Compound  Symmetry  System  experimental value  Functional  Remark  Result
cubic perovskite BaTiO3  -  -  -  r2SCAN  doubtful  direction-averaged hole mass mh (harmonic mean) 1.190 m_e
C54 TiSi2  Fddd  -  volume 14.14 Å³/atom (diffraction)  PBEsol  -  V/N 13.8 Å3/atom
monoclinic ordered NiGe0.5Si0.5 (0 1 0)  P21/m  film thickness 3.4 Å  -  PBE  -  surface formation energy 1.30 J m⁻²
rhombohedral ordered Mg0.5Zn0.5O (11-20)  R-3m  film thickness 7.6 Å  -  PBE  -  ionization potential (IP) 4.80 eV
tetragonal Li4SrSe2Br2  P4/mmm  antimony-on-selenium substitution (Sb_Se), sublattice concentration 1/8  -  LDA  -  calculated max. energy gap near EF 0.925 eV; calculated energy of the lowest unoccupied state relative to the highest occupied state 0.133 eV
MgFeO2  R-3m  -  -  PBE  -  mean density of states in a window of roughly ±0.4 eV centred on EF 0.407 states/eV per atom; electron spin polarization in an energy window around EF -99.95 %; largest single-site spin moment (m_max) 3.560 μ_B
monoclinic Al6P3SbAs2  Pm  -  -  PBE  -  average electron effective mass 0.31 m_e
Sr8H8Br7Cl  C2/m  close pair  -  r2SCAN  -  energy change ΔE on forming the pair from isolated defects -0.003 eV
ZrTiSe4  P2/m  sheet, 1 layer  -  PBE+D3(BJ)  -  density of states at the Fermi energy 0.167 states/eV per atom
cubic MnPtNi6  Fm-3m  -  -  PBEsol  -  mean density of states in a window of roughly ±0.4 eV centred on EF 1.199 states/eV per atom; electron spin polarization in an energy window around EF -28.29 %; largest single-site spin moment (m_max) 3.437 μ_B
monoclinic LaYTa2O8  C2  -  -  r2SCAN  -  lattice parameter along the a axis 7.116 Å; unit cell dimension b 11.22 Å; c-axis lattice parameter 5.110 Å
hexagonal KMo2AgC2  P-6m2  neutral molybdenum vacancy (V_Mo), 24-site supercell  -  PBE  -  avg. 1NN radial relaxation around the defect (+ outward, − inward) 0.185 Å; largest atomic shift in the host crystal 0.197 Å
orthorhombic Si2CGe (1 0 0)  Pmn21  film thickness 6.9 Å  -  PBE  -  ionization potential (IP) 4.81 eV
PbSe  -  (110) film, about 9 Å thick, with Mg for the outermost Pb  -  HSE06@PBE  -  calculated band gap 1.75 eV
SnMoSSe3  Cm  sheet, 1 layer  -  PBE+D3(BJ)  -  calculated band gap 0.00 eV
Na3As-type Li3P (10-10)  -  film thickness 14.6 Å  -  PBEsol  -  electron affinity 3.57 eV
WVC2  Pmm2  B substituting for C (next to 4 V and 2 W), 6.25% B  -  r2SCAN  -  mean density of states in a window of roughly ±0.4 eV centred on EF 0.663 states/eV per atom
rhombohedral NiCu2Al (11-20)  R-3m  film thickness 6.5 Å  -  MACE-MPA-0 (machine-learned potential)  -  surface formation energy 1.39 J m⁻²
cubic Bi13O20  I23  neutral bismuth vacancy (V_Bi) (4-fold site), 33-atom host supercell, Bi-rich regime  -  r2SCAN  -  formation energy 5.70 eV
rhombohedral TiZrNTe2  R3m  freestanding sheet, 2L  -  LDA  -  energy of cleavage 0.23 J m⁻²
orthorhombic WReO6  Cmmm  neutral oxygen vacancy (V_O) (site 6 of 6), 24-site supercell  -  PBEsol  -  mean density of states in a window of roughly ±0.4 eV centred on EF 0.273 states/eV per atom
rhombohedral LuTlSe2  R-3m  neutral selenium vacancy (V_Se), 28 atoms per supercell, pure elements as reference  -  MACE-MPA-0 (machine-learned potential)  -  formation energy 3.30 eV
trigonal Ba2OS (11-20)  P3m1  film thickness 9.2 Å  -  HSE06@PBE  -  electron affinity 1.57 eV
monoclinic CsSrBr3  Cm  -  -  HSE06  -  calculated band gap 5.48 eV